DFT results

Formula; Symmetry; Theory; Remark; Result; measured
monoclinic SrCu2(SeO3)2Cl2; P2_1; r2SCAN+U; without scattering by spins; "a-axis lattice thermal conductivity κ_lat at 300 K (r2SCAN+U, phonon BTE) 1.51 W/(m K); κ_lat,b (300 K, BTE, r²SCAN+U) 1.37 W/(m K); phonon thermal conductivity in the c direction at 300 K from the BTE with r2SCAN+U force constants 1.47 W/(m K); largest eigenvalue of κ_lat (r2SCAN+U, phonon BTE, T = 300 K) 1.52 W/(m K); r2SCAN+U BTE mean phonon thermal conductivity at 300 K neglecting phonon-isotope scattering 1.45 W/(m K)"; -
rhombohedral CuFeO2; -; r2SCAN+U; without scattering by spins; "a-axis lattice thermal conductivity κ_lat at 300 K (r2SCAN+U, phonon BTE) 16.91 W/(m K); κ_lat,b (300 K, BTE, r²SCAN+U) 16.91 W/(m K); phonon thermal conductivity in the c direction at 300 K from the BTE with r2SCAN+U force constants 33.93 W/(m K); largest eigenvalue of κ_lat (r2SCAN+U, phonon BTE, T = 300 K) 33.93 W/(m K); r2SCAN+U BTE mean phonon thermal conductivity at 300 K neglecting phonon-isotope scattering 22.96 W/(m K)"; thermal conductivity = 8.6 W/(m K) (301 K), thermal conductivity = 6 W/(m K) (304 K)
spinel CoFe2O4; Fd-3m; r2SCAN+U; without scattering by spins; "a-axis lattice thermal conductivity κ_lat at 300 K (r2SCAN+U, phonon BTE) 22.41 W/(m K); κ_lat,b (300 K, BTE, r²SCAN+U) 22.41 W/(m K); phonon thermal conductivity in the c direction at 300 K from the BTE with r2SCAN+U force constants 22.41 W/(m K); largest eigenvalue of κ_lat (r2SCAN+U, phonon BTE, T = 300 K) 22.41 W/(m K); r2SCAN+U BTE mean phonon thermal conductivity at 300 K neglecting phonon-isotope scattering 22.46 W/(m K)"; thermal conductivity = 6.28 W/(m K) (inverse spinel, 298 K, approximate value), thermal conductivity = 6.28 W/(m K) (inverse spinel, 298 K, approximate)
trigonal NaNiIO6; P312; r2SCAN+U; -; "a-axis lattice thermal conductivity κ_lat at 300 K (r2SCAN+U, phonon BTE) 18.74 W/(m K); κ_lat,b (300 K, BTE, r²SCAN+U) 18.74 W/(m K); phonon thermal conductivity in the c direction at 300 K from the BTE with r2SCAN+U force constants 1.59 W/(m K); largest eigenvalue of κ_lat (r2SCAN+U, phonon BTE, T = 300 K) 18.74 W/(m K); phonon mean free path at 50% cumulative lattice thermal conductivity at 300 K (BTE, r2SCAN+U) 39.2 nm; r2SCAN+U BTE mean phonon thermal conductivity at 300 K neglecting phonon-isotope scattering 13.10 W/(m K)"; -